Simulation summary

Al2PbZrO6 in R3, R3 order with 100% unlike pairs by DD-r²SCANH => computed energy gap 4.89 eV
Pt3Co in I4/mmm, tetragonal by MS-PBEl => computed energy gap 0.00 eV
PtHfSr2O6 in C2/m, monoclinic by r2SCAN meta-GGA => computed energy gap 2.08 eV
Ba3ZrTi2O9 in Cmmm, at 6 GPa by DFT (PBEsol) => computed energy gap 2.12 eV
Rb2MoOCl5 in I4mm by PBEsol+DMFT => computed energy gap 0.69 eV
Hf2GeSiO8 in P-4m2, +0.5% biaxial strain in the (001) plane by mBJ => computed energy gap 4.25 eV
SnGeSe2 in P21/m by r²SCAN0 => computed energy gap 1.70 eV
GaInS3 in P6_1, hexagonal, at p = 1.5 GPa by BLYP => computed energy gap 2.31 eV; vs observed: GaInS3 (P61) at ambient pressure: band gap = 2.73 eV (imaging spectroscopic ellipsometry)
SnCdPb2Te4 in P-1, triclinic by BEEF-vdW => computed energy gap 0.00 eV
ZnMgLi2Na2Te4 in Cm, monoclinic by PBE0 => computed energy gap 2.68 eV
Sb2STe2 in R-3m by DFT-LDA (remark: doubtful: the gap is so narrow that the bands may be crossed or inverted) => computed energy gap 0.03 eV
MoSnZrO6 in Cm, monoclinic by r2SCAN meta-GGA => computed energy gap 0.00 eV
AlAg4Sc5 in P4/mmm, tetragonal, -0.75% biaxial strain parallel to (100) by DFT-LDA => computed energy gap 0.00 eV
BiGaCdSe in R3m, rhombohedral by HSE06 hybrid DFT => computed energy gap 0.00 eV
Pd3RuGe4 in Pm, monoclinic, +3% biaxial (001) strain at constant perpendicular cell length by TASK => computed energy gap 0.00 eV
Ga6InAs6Sb in R3m, rhombohedral, at p = 8 GPa by HSE06 hybrid DFT => computed energy gap 0.90 eV
Sr4Pd8Bi3Sb in Fmm2, -1.5% biaxial strain in the (010) plane by DFT (PBEsol) => computed energy gap 0.00 eV
filled β-cristobalite-type TaCsN2 by HSE06 hybrid DFT => computed energy gap 3.09 eV; vs observed: band gap = 2.2 eV (powder, diffuse reflectance)
Zn4Mg3STe6 in R3m, rhombohedral by MGGAC => computed energy gap 2.71 eV
VSeS in Pm, spins alternating (001) planes by r²SCAN+D3(BJ) => computed energy gap 0.00 eV
Au4Ga3Bi3 in P3m1, +1% biaxial strain in the (0001) plane by MS-PBEl => computed energy gap 0.00 eV
Mn2Ga3 in P-3m1, -3.6% biaxial strain in the (0001) plane, other dimensions held by DFT (PBEsol) => computed energy gap 0.00 eV
LaOs2In2B in P4/mmm by HSE06 hybrid DFT => computed energy gap 0.00 eV
C5Cl3MnO5Sn in P2_1/c, monoclinic, +2% biaxial (001) strain at constant perpendicular cell length by HSE06 hybrid DFT => computed energy gap 4.68 eV
monoclinic ScOF in P21/c, -1% biaxial strain in the (001) plane by GLLB-SC => computed energy gap 7.75 eV
WMo2IrO8 in P2/m by DFT (PBEsol) => computed energy gap 0.00 eV
CdInZr4C2 in P-6m2, hexagonal by HSE06 hybrid DFT => computed energy gap 0.00 eV
WSnS2Se2 in C2/m, monoclinic by r²SCAN+rVV10 => computed energy gap 0.00 eV
Ga2Te5 in I4/m, tetragonal by DFT (PBEsol) => computed energy gap 0.73 eV; vs observed: Ga2Te5 (I4/m): smallest direct gap = 1.36 eV (film, optical absorption corrected for scattering)
Al2InScN4 in P3m1, trigonal, uniaxial strain ∥ [0001]: -2% by GW (G₀W₀@PBEsol) => computed energy gap 2.93 eV
GaMn3Zr2 in R-3m, rhombohedral, at p = 5 GPa by DFT (PBEsol) => computed energy gap 0.00 eV
NbWCu2Al4 in C2 by HSE12s => computed energy gap 0.00 eV